DFT results

In the lab, unstrained InP (zincblende, F-43m) shows a band gap of 1.42 eV (0 K). Within HSE06@PBE, zinc-blende InP [F-43m] (-0.75% biaxial strain in the (111) plane) is found to have a theoretical direct band gap of 1.381 eV.
Measurements on Ga0.5In0.5N (alloy, wurtzite, P63mc) find a band gap of 1.75 eV (film, 295 K, optical absorption). Within WC, ordered Ga0.5In0.5N [No. 115] is found to have a theoretical direct band gap of 0.278 eV.
Within r2SCAN+D3(BJ), brucite MgH2O2 [P-3m1] is found to have a theoretical direct band gap of 5.371 eV.
ordered Mg0.5Zn0.5Te [No. 160] was studied in LAK, where its theoretical direct band gap equals 1.948 eV.
Within HSE06@PBE, cristobalite-like boron phosphate (+0.5% equibiaxial strain in (110)) is found to have a theoretical direct band gap of 9.724 eV.
NbRuSb [No. 216] (constrained to the NbFeSb lattice) was studied in B3LYP, where its theoretical direct band gap equals 2.580 eV.
antifluorite beryllium carbide (at 5 GPa) was studied in RPBE, where its theoretical direct band gap equals 4.163 eV.
Within HSE06, In2GaN3 [P-3m1] is found to have a theoretical direct band gap of 1.485 eV.
SrGaSnH [No. 156] (uniaxial [0001] strain of +4.5%) was studied in PBE+D3, where its theoretical direct band gap equals 0.488 eV.
Rb2PtC2 [No. 164] was studied in PBEsol, where its theoretical direct band gap equals 1.048 eV.
Experiment gives unstrained CdCl2 (R-3m) a band gap of 6.4 eV (single crystal, near-normal-incidence reflectance). Within HSE06@PBE, cadmium chloride [No. 166] (-1.2% equibiaxial strain in (0001)) is found to have a theoretical direct band gap of 4.993 eV.
As measured, NaF (Fm-3m) has a band gap of 11.5 eV (approximate). B1 sodium fluoride was studied in GW (G0W0@PBEsol), where its theoretical direct band gap equals 10.65 eV.